When Ba3Mn2FeO9 (P3m1) is calculated with r2SCAN, the V/N is 12 Å³/atom.
When rhombohedral antimony tritelluride (Sb₂Te₃) (R-3c, no. 167) (+1% uniaxial strain along [1-100]) is calculated with SevenNet-l3i5 (machine-learned potential), the V/N is 38 Å³/atom. When unstrained Sb2Te3 (R-3m) is measured, the volume is 31.97 Å³/atom (302 K, diffraction).
When Mn2Cu9Sb (P4/mmm) (at 4.5 GPa) is calculated with PET-OMat-S (machine-learned potential), the V/N is 13 Å³/atom.
When trigonal Ni₅Cu₇ (P3m1, no. 156) (-1.2% biaxial strain in the (0001) plane) is calculated with MEAM (force field), the V/N is 11 Å³/atom.
We ran PBEsol on orthorhombic Hf₂SnO (Fdd2, no. 43) and found that its V/N is 18 Å³/atom.
When NbVO5 (P4/nmm) (+2% uniaxial strain along [001]) is calculated with r2SCAN, the V/N is 14 Å³/atom.
We ran r2SCAN on PdZn2 (C2/m) and found that its V/N is 14 Å³/atom.
When trigonal InSbTe₃ (P3m1, no. 156) is calculated with LDA, the V/N is 31 Å³/atom.
We ran PBEsol on orthorhombic MgInBr₃ (Pnma, no. 62) and found that its V/N is 28 Å³/atom. Measurements on it find a volume of 28.69 Å³/atom (diffraction).
When Mg4AlSe5 (I4/mmm) is calculated with PET-OMAD-S (machine-learned potential), the V/N is 20 Å³/atom.
When Cu2HgPbSe2Te2 (C2) is calculated with r2SCAN, the V/N is 28 Å³/atom.
We ran HSE06 on rhombohedral W₄Mo₃ (R-3m, no. 166) and found that its V/N is 16 Å³/atom.
We ran PBEsol on rhombohedral Cd₃ZnS₂Se₂ (R-3m, no. 166) and found that its V/N is 20 Å³/atom.
When hexagonal Hf₆RhPb₂ (P-62m, no. 189) is calculated with PET-OMAD-S (machine-learned potential), the V/N is 21 Å³/atom.
When monoclinic SrCa₄MgSe₆ (C2/m, no. 12) is calculated with r2SCAN, the V/N is 26 Å³/atom.
When rhombohedral Cs₅AgAs₂ (R-3m, no. 166) is calculated with r2SCAN, the V/N is 41 Å³/atom.
When orthorhombic carbon disulphide (CS₂) (Pbcn, no. 60) (at 2 GPa) is calculated with optB88-vdW, the V/N is 22 Å³/atom.
When trigonal Mo₂TiSiC₄ (P3m1, no. 156) is calculated with PBEsol, the V/N is 12 Å³/atom.
When monoclinic Ti₂W₃Ni (C2, no. 5) (at 4 GPa) is calculated with PBEsol, the V/N is 15 Å³/atom.
When trigonal MgZn₅Se₂Te₄ (P3m1, no. 156) (-1.2% biaxial strain in the (0001) plane) is calculated with HSE06, the V/N is 27 Å³/atom.
When monoclinic GaAlSb₂ (Cm, no. 8) is calculated with PBEsol, the V/N is 23 Å³/atom.
We ran MACE-MPA-0 (machine-learned potential) on Nb7Ru (Im-3m) and found that its V/N is 17 Å³/atom.
When Na2H16SO12 (P-1) is calculated with rVV10, the V/N is 9 Å³/atom. In experiments on it, the volume is 8.45 Å³/atom (293 K, diffraction).
When Si7C (Pmm2) is calculated with MS0, the V/N is 17 Å³/atom.
We ran r2SCAN on hexagonal Rh₂B₃ (P6₃/mmc, no. 194) and found that its V/N is 10 Å³/atom.
When trigonal MgCu₇S₅Se₃ (P3m1, no. 156) is calculated with r2SCAN, the V/N is 19 Å³/atom.
We ran PBEsol on trigonal Sn₃S₂Te (P-3m1, no. 164) and found that its V/N is 26 Å³/atom.
We ran MACE-MPA-0 (machine-learned potential) on cubic cesium lead trichloride and found that its V/N is 38 Å³/atom. When it is measured, the volume is 35.22 Å³/atom (diffraction).
When triclinic C₃H₆N₈ (P-1, no. 2) is calculated with rVV10, the V/N is 8 Å³/atom. In experiments on it, the volume is 8.57 Å³/atom (150 K, diffraction).
We ran HSE06+D3(BJ) on monoclinic C₁₂H₄Br₄O₂ (P2₁/c, no. 14) (at 4 GPa) and found that its V/N is 12 Å³/atom. When C12H4Br4O2 (P21/c) at ambient pressure is measured, the volume is 14.55 Å³/atom (100 K, diffraction).
We ran PET-OMat-S+D3(BJ) (machine-learned potential) on Mg2VO3 (Immm) and found that its V/N is 10 Å³/atom.
We ran PBEsol on rhombohedral RuCu₃Al₃ (R3m, no. 160) and found that its V/N is 13 Å³/atom.